Computed values

Crystal  Symmetry  Case  Theory  Result  measured
VO (vanadium(II) oxide)  P-6m2  -  r2SCAN+U  density 5.66 g/cm^3; decomposition energy ΔE_d (compound minus competing phases) 363 meV per atom  VO (Fm-3m): density = 5.758 g/cm³
NaAgAl2S4  Pc  -  r2SCAN+rVV10  magnetization M 0.0 Bohr magnetons per atom  -
Pd4AuHg2Sn  P4/mmm  -  r2SCAN  bulk modulus K 139 GPa  -
Tl2PdCl6  Fm-3m  -  HSE06  computed bandgap 1.7 eV  -
LiF·2H2O  Pna2_1  -  r2SCAN  magnetization M 0.0 Bohr magnetons per atom  -
Ca2SiTeO6  Cmc2_1  -  r2SCAN  mean atomic volume 14 Å³ per atom  -
LiNi8  I4/mmm  -  r2SCAN  enthalpy of formation 0.0 eV per atom  -
CsMgH3  Pmmn  -  r2SCAN  enthalpy of formation -0.3 eV per atom  -
CsN3  P4/mmm  -  r2SCAN+rVV10  density 3.30 g/cm^3; decomposition energy ΔE_d (compound minus competing phases) 20 meV per atom; cohesive energy 4.02 eV per atom  CsN3 (I4/mcm): density = 3.5 g/cm³ (approximate)
HgZn2F6  Pmn21  -  r2SCAN  enthalpy of formation -2.2 eV per atom  -
ZrSnS3  Pnma  -  r2SCAN  computed bandgap 1.3 eV  band gap = 1.16 eV (powder, optical measurement)
B2 MnZn  -  -  PBE  mean atomic volume 14 Å³ per atom  volume = 14.47 Å³/atom (diffraction)
FeF2  Imma  -  r2SCAN+U  current spin polarization along the optimal direction 0.0 %; largest altermagnetic band splitting 0.00 eV; mean altermagnetic spin-splitting energy ⟨ΔE⟩ 0.000 eV  -
Li4NiSbO6  C2  -  r2SCAN+U  density 4.67 g/cm^3; decomposition energy ΔE_d (compound minus competing phases) 0 meV per atom  -
Ba3SiO  Pnma  -  r2SCAN  magnetization M 0.0 Bohr magnetons per atom  -
Li8Bi2O7  C2/m  -  r2SCAN  mean atomic volume 12 Å³ per atom  -
VO2 (vanadium(IV) oxide)  P2_1/c  -  r2SCAN+U  density 4.16 g/cm^3; decomposition energy ΔE_d (compound minus competing phases) 17 meV per atom  density = 4.65 g/cm³ (specific gravity)
KCuSe  Pnma  -  PBE  computed minimum vertical gap between the valence and conduction bands 1.73 eV  -
CsCu2NiF9  Cmmm  -  r2SCAN  computed bandgap 0.0 eV  -
TlBiSeBr2  Pnma  -  r2SCAN+rVV10  enthalpy of formation -0.8 eV per atom  -
Zr2IBr3  Pmn2_1  -  HSE06  computed minimum vertical gap between the valence and conduction bands 0.89 eV  -
ThSnF6  P3  compare: mixture  RPBE  RPBE equilibrium volume 19.78 Å³ per atom; RPBE enthalpy of formation ΔH_f at 0 K -3.290 eV per atom  -
K4MgTe3O12  P1  -  HSE06  computed bandgap 3.0 eV  -
Nb5Cu4Si4  I4/m  -  PBE  magnetization M 0.0 Bohr magnetons per atom  -